Calculated properties

SCAN gives TiSiO4 [P2] (-2.4% uniaxial strain along [010]) an electron effective mass m* of 1.90 m_e.

r2SCAN meta-GGA gives Bi2TiAlO6 [P4/mmm] a crystallographic density Dx of 8.513 g cm⁻³, an average nearest-neighbor distance ⟨dNN⟩ of 2.072 Å, a unit-cell edge length a of 5.437 Å, a lattice constant c of 3.886 Å and a Bi-site bond length averaged over the 12 nearest neighbours of 2.728 Å.

DFT-LDA gives ordered CuIn0.25Ga0.75O2 [C2/m] (-0.8% biaxial strain in the (001) plane) a distance from copper to the furthest atom in its first coordination sphere of 1.815 Å and an out-of-plane strain ε⊥ for the (001) orientation of 0.932 %.

DFT (PBEsol) predicts that Pb2TiSnO6 [Pmm2] has a mean atomic volume of 14 Å³ per atom.

BLYP predicts that elpasolite Cs2LiLaI6 has a formation energy of -1.8 eV per atom.

BLYP gives MgFeO3 [R-3] a DOS near EF (about ±0.2 eV) of 0.597 states/eV per atom, a spin polarization near the Fermi level of -100 % and a maximum local spin moment of 1.605 μB.

GFN1-xTB (tight binding) predicts that CuAu-ordered Al0.5Ga0.5As [P-4m2] (-1% uniaxial strain along [100]) has a strain energy of 0.576 meV atom⁻¹ and a uniaxial stress (+ tensile, − compressive) of -0.825 GPa.

DFT (PBEsol) gives ordered Hf0.5Zr0.5GeO4 [I-4] (-0.75% biaxial strain in the (001) plane) a strain energy of 1.917 meV atom⁻¹ and an average in-plane stress (tensile positive) of -3.678 GPa.

SevenNet-l3i5 (machine-learned potential) predicts that Li2SbNbS6 [R-3] has a formation energy of -0.6 eV per atom.

AM05 gives HfTiV2Se8 [Cmm2] a mean atomic volume of 22 Å³ per atom.

DFT (PBE) gives Ti2PN [P4/mmm] a computed band gap of 0.0 eV.

DFT (PBE) predicts that ordered Sc0.8Al0.2N [C2/m] (+2% biaxial strain in the (010) plane) has a strain energy of 11.93 meV atom⁻¹ and an average in-plane stress (tensile positive) of 8.654 GPa.

DFT (PBE) predicts that HfTaNbC3 [P-3m1] (P-3m1 order with 0% unlike pairs) has a formation energy of -0.8 eV per atom.

SevenNet-0 (machine-learned potential) gives HfZrTiN3 [P3m1] a B0 of 270 GPa.

DFT-LDA predicts that trigonal Se [P3221] has an electron effective mass m* of 0.23 m_e.

SCAN gives TaGe2Sb [R3m] a DOS near EF (about ±0.2 eV) of 0.513 states/eV per atom and a mean carrier speed at the Fermi energy of 4.160 10⁵ m/s.

rVV10 gives a nanosheet of Bi2Al2As3Cl3 a computed band gap of 0.9 eV.

MS2 gives a nanosheet of GeBi2Te4 (+3% biaxial strain in its plane) (remark: doubtful) an ionisation energy of 4.9 eV.

rev-vdW-DF2 gives ordered Sn0.125Ge0.125Si0.75 [P-42m] a formation energy of 0.1 eV per atom.

rSCAN gives HfGeO4 [Pmmm] a hole conductivity effective mass (directional harmonic mean) of 2.046 m_e.

PET-MAD-S 1.6 (machine-learned potential) predicts that ordered Cd0.5Zn0.5Te [P-4m2] (+1.6% uniaxial strain along [001]) has a strain energy of 0.923 meV atom⁻¹ and a uniaxial stress (+ tensile, − compressive) of 0.585 GPa.

MACE-MPA-0 (machine-learned potential) gives ordered Hg0.5Mg0.5Se0.5Te0.5 [R3m] a formation energy of -0.5 eV per atom.

DFT-LDA gives ordered Sn0.5Si0.5S2 [P-4m2] a formation energy of -0.5 eV per atom.

GFN1-xTB (tight binding) gives Ge3C [P-4m2] (+2.4% biaxial strain in the (110) plane, other dimensions held) a DOS near EF (about ±0.2 eV) of 0.025 states/eV per atom, a strain energy of 13.65 meV atom⁻¹ and an average in-plane stress (tensile positive) of 4.731 GPa.

DFT (PBE) predicts that tetragonal perovskite PbTiO3 (+0.8% uniaxial strain along [001]) (remark: without LO-TO splitting) has a top zone-centre optical mode of 752 cm⁻¹. In the lab, unstrained PbTiO3 (tetragonal perovskite, P4mm) shows a highest zone-centre phonon of 626.8 cm⁻¹ (ceramic, 300 K, unpolarised Raman).

r2SCAN meta-GGA gives Ba3ZrSn2O9 [P4/mmm] a hole conductivity effective mass (directional harmonic mean) of 1.822 m_e, a polycrystalline shear modulus in the Voigt-Reuss-Hill approximation of 101.5 GPa, an E_VRH of 251.3 GPa, a νH of 0.238 and a longitudinal wave velocity of the polycrystalline aggregate of 6.580 km/s.

DFT (PBE) gives MoPtS4 [P-6m2] (+1.6% uniaxial strain along [11-20]) a DOS near EF (about ±0.2 eV) of 0.526 states/eV per atom.

PET-MAD-S 1.6 (machine-learned potential) gives Sr4HgCdGe2 [R-3m] a polycrystalline shear modulus in the Voigt-Reuss-Hill approximation of 24.95 GPa, an E_VRH of 60.21 GPa, a stiffness matrix element C11 of 68.05 GPa, a stiffness matrix element C12 of 17.61 GPa, a stiffness matrix element C13 of 16.86 GPa and a stiffness matrix element C33 of 69.05 GPa.

GFN1-xTB (tight binding) gives GeSi2N4 [P21/m] (-1% biaxial strain in the (010) plane) a mean atomic volume of 12 Å³ per atom.

r2SCAN meta-GGA predicts that Sr5NiSn3O12 [P31m] has a magnetic moment of 0.1 μ_B/atom.

DFT (PBEsol) gives CaPbSn2O6 [P4/mmm] (at 5 GPa) a volume change of -2.826 %.

r2SCAN meta-GGA gives ordered CoGe0.25Si0.75 [P21] (+3.6% uniaxial strain along [010]) a mean atomic volume of 12 Å³ per atom.